First-principles data

Task: estimate the HSE06 hybrid DFT result for Zn2SnSiO6 (R3).
Answer: theoretical band-gap energy 4.04 eV

Task: estimate the HSE06 hybrid DFT result for Ba2AuAs (#160).
Answer: theoretical band-gap energy 1.14 eV

Q: What does WC give for Ag2Au3Sn (#1)?
A: The theoretical band-gap energy is 0.00 eV.

Task: estimate the HSE06 hybrid DFT result for Ca2SnO4 (#62).
Answer: theoretical band-gap energy 4.13 eV
In the lab, Ca2SnO4 (Pbam) shows a band gap of 5.05 eV.

Task: estimate the RS-DDH result for AlGa3GeAs2Se (Cm).
Answer: theoretical band-gap energy 1.28 eV

Q: What does HISS give for Fr6H2BrCl3 (Cm) (+3% biaxial strain in the (100) plane)?
A: The theoretical band-gap energy is 3.95 eV.

Task: estimate the HSE06 hybrid DFT result for RbAuC2 (#123) (-1.5% uniaxial strain parallel to [001]).
Answer: theoretical band-gap energy 2.85 eV

Task: estimate the PBE0 result for SnPtS2Se2 (C2/m) (+1.6% uniaxial strain along [001]).
Answer: theoretical band-gap energy 1.62 eV

Q: What does B1WC give for Li2CdI4 (#111) (under biaxial strain of +1.2% in the (001) plane)?
A: The theoretical band-gap energy is 3.58 eV.

Q: What does r2SCAN meta-GGA give for NaLi2As (R3m)?
A: The theoretical band-gap energy is 0.81 eV.

Q: What does HSE06 hybrid DFT give for 10H-SiC (#156)?
A: The theoretical band-gap energy is 2.90 eV.
As measured, SiC (hexagonal, P63mc) has a band gap of 3.26 eV.

Q: What does HSE06 hybrid DFT give for BiAlO3 (#167)?
A: The theoretical band-gap energy is 3.58 eV.

Q: What does vdW-DF-cx give for TaWTi2S8 (#156)?
A: The theoretical band-gap energy is 0.00 eV.

Task: estimate the HSE03 result for TaIn2 (P4/mmm).
Answer: theoretical band-gap energy 0.00 eV

Q: What does N12-SX give for LaAuAl5 (#123)?
A: The theoretical band-gap energy is 0.00 eV.

Q: What does DFT-LDA give for Zr2AuGa (#139)?
A: The theoretical band-gap energy is 0.00 eV.

Task: estimate the HISS result for ZrS2 (#166).
Answer: theoretical band-gap energy 1.88 eV
Measurements on ZrS2 (1T octahedral layered, P-3m1) find a band gap of 1.68 eV.

Q: What does AM05 give for Hf2Co3Al (#166)?
A: The theoretical band-gap energy is 0.00 eV.

Task: estimate the rSCAN result for V2Pd (#227).
Answer: theoretical band-gap energy 0.00 eV

Q: What does MGGAC give for ScAl2N3 (P-6m2) (+1.5% uniaxial strain along [1-100], other dimensions held)?
A: The theoretical band-gap energy is 3.22 eV.

Task: estimate the optB88-vdW result for Sn3SeTe2 (#71) (remark: doubtful: so small a gap may close between the k-points).
Answer: theoretical band-gap energy 0.03 eV

Task: estimate the optPBE-vdW result for ordered CuBS0.5Te1.5 (#5).
Answer: theoretical band-gap energy 0.98 eV

Task: estimate the evGW0@r²SCAN result for ordered Mg0.5Cd0.25Zn0.25O (#115) (P = 8 GPa).
Answer: theoretical band-gap energy 3.65 eV

Q: What does HSE06 hybrid DFT give for ordered Ga0.5Al0.5N (#59) (P = 8 GPa)?
A: The theoretical band-gap energy is 3.77 eV.